| compound | space group | system | method | remark | result | measured |
|---|---|---|---|---|---|---|
| hexagonal Al₄C₄Si | P6₃mc | +3% axial strain along [11̄00] at fixed cross-section | PBE0 | - | computed smallest direct gap 3.268 eV; energy relative to the unstrained cell 11.41 meV/atom; uniaxial stress, positive in tension 10.63 GPa | unstrained Al4C4Si (hexagonal wurtzite-type Al4C4Si, P63mc): smallest direct gap = 3.2 eV (phase modulated spectroscopic ellipsometry) |
| triclinic AgBrCl₃Ga | P1 | ε_[100] = -2%, uniaxial | hybrid DFT (HSE06) | - | computed smallest direct gap 4.721 eV | - |
| cubic GaNiSn | F4̄3m | - | SevenNet-l3i5 (machine-learned potential) | without LO-TO splitting | top optical phonon 173 cm⁻¹ | - |
| monoclinic SSeTe₄Zr₂ | Pm | - | rVV10 | - | bulk modulus 38 GPa | - |
| orthorhombic BrI₂K₂Li | Immm | - | DFT (PBEsol) | - | shear modulus (Hill average) 7.24 GPa; Young's modulus (Hill average) 18.67 GPa; Poisson's ratio (Hill average) 0.290; longitudinal speed of sound in a polycrystal 2.726 km/s; transverse speed of sound in a polycrystal 1.483 km/s | - |
| AgZn2GaSe4 | I-42m | - | r2SCAN+D4 | - | computed band gap 1.32 eV | - |
| trigonal GaIn₂NSb₂ | P3m1 | (112̄0) in-plane biaxial strain of -1.5% | DFT (r2SCAN) | - | computed band gap 0.00 eV | - |
| orthorhombic ordered Al₀.₅In₀.₅P | Pmn2₁ | - | DFT-LDA | - | computed smallest direct gap 1.390 eV | Al0.5In0.5P (zincblende random alloy, F-43m): smallest direct gap = 2.6 eV (film, low-temperature optical absorption) |
| LaInSb2Te6 | Imm2 | - | DFT (PBEsol) | - | energy of formation -0.36 eV per atom | - |
| ScTiAl6 | P4/mmm | - | MACE-MPA-0 (machine-learned potential) | - | energy of formation -0.41 eV per atom | - |
| orthorhombic HgSeTe₃Zn₃ | Amm2 | - | hybrid DFT (HSE06) | - | lattice constant a 4.347 Å; lattice constant b 8.699 Å; lattice constant c 12.29 Å; density 6.134 g/cm³; mean distance to the nearest neighbour 2.620 Å; mean distance from Zn to its 4 nearest neighbours 2.635 Å | - |
| rhombohedral Bi₂PdPt₂ | R3̄m | (0001) in-plane biaxial strain of +1% | DFT (PBEsol) | - | lowest optical phonon at the zone centre (negative if imaginary) 77.90 cm⁻¹ | - |